Within DFT (LDA), tetragonal AlAgRuTi (space group I-4m2, tetragonal) is found to have a density of states N(E) averaged over approximately EF ± 0.2 eV of 0.672 states/eV per atom and an average vF of 3.417 10⁵ m/s.

cubic Mg3NF3 (space group Pm-3m, cubic) (+2.4% biaxial strain parallel to (111), zero out-of-plane strain) was studied in DFT-PBEsol, where its energy relative to the unstrained structure equals 9.548 meV atom⁻¹ and its average in-plane stress (σxx + σyy)/2 (tensile > 0) equals 6.258 GPa.

As measured, Ag (Fm-3m) has a bulk modulus of 103.6 GPa (fcc, 298 K). Within DFT-PBEsol, Ag is found to have a bulk elastic modulus of 118 GPa.

When unstrained InP (F-43m) is measured, the volume is 25.03 Å³/atom (diffraction). InP (+2% isotropic strain within the (110) plane) was studied in DFT-PBEsol, where its atomic volume equals 26.1 Å3/atom.

cubic PtCu2Ti (space group Fm-3m, cubic) was studied in DFT-PBEsol, where its formation energy from the elements equals -0.34 eV per atom.

Measurements on Pt (Fm-3m) find a plasma energy of 5.15 eV (Drude fit by eye to infrared optical constants). Within BLYP, Pt is found to have a density of states N(E) averaged over approximately EF ± 0.2 eV of 2.063 states/eV per atom, an average vF of 3.648 10⁵ m/s, a directionally averaged bare plasma frequency of 7.958 eV and a ρ0λ averaged over transport directions of 3.787 10⁻¹⁶ Ω m².

trigonal NbVCN (space group P3m1, trigonal) was studied in DFT (r2SCAN), where its formation energy from the elements equals -0.85 eV per atom.

Within DFT-PBE, orthorhombic RuP2 (space group Immm, orthorhombic) is found to have a density of states N(E) averaged over approximately EF ± 0.4 eV of 0.321 states/eV per atom.

tetragonal Ti2MoN3 (space group I4/mmm, tetragonal) was studied in DFT-PBEsol, where its ρ_calc equals 6.822 g/cm³, its mean distance to the closest neighbouring atom equals 2.097 angstrom, its lattice constant a equals 2.995 angstrom, its c lattice constant equals 12.69 angstrom and its mean bond length between the Mo site and its 6 nearest neighbours equals 2.130 angstrom.

hexagonal MoHfN2 (space group P-6m2, hexagonal) (keeping the HfNbN2 lattice) was studied in DFT (r2SCAN), where its density of states N(E) averaged over approximately EF ± 0.2 eV equals 0.597 states/eV per atom, its average vF equals 2.815 10⁵ m/s, its directionally averaged bare plasma frequency equals 3.656 eV, its ωp (basal plane) equals 3.756 eV, its Drude plasma energy ħω_p along the c axis equals 3.447 eV and its ρ0λ averaged over transport directions equals 11.75 10⁻¹⁶ Ω m².

Within DFT-PBE, NaCl-type HfC (external pressure of 4 GPa) is found to have a density of states N(E) averaged over approximately EF ± 0.2 eV of 0.137 states/eV per atom.

Within DFT (LDA), rhombohedral ZnSiN2 (space group R-3m, rhombohedral) (-1.6% isotropic strain within the (0001) plane) is found to have a direction-averaged hole mass mh (harmonic mean) of 0.655 m_0.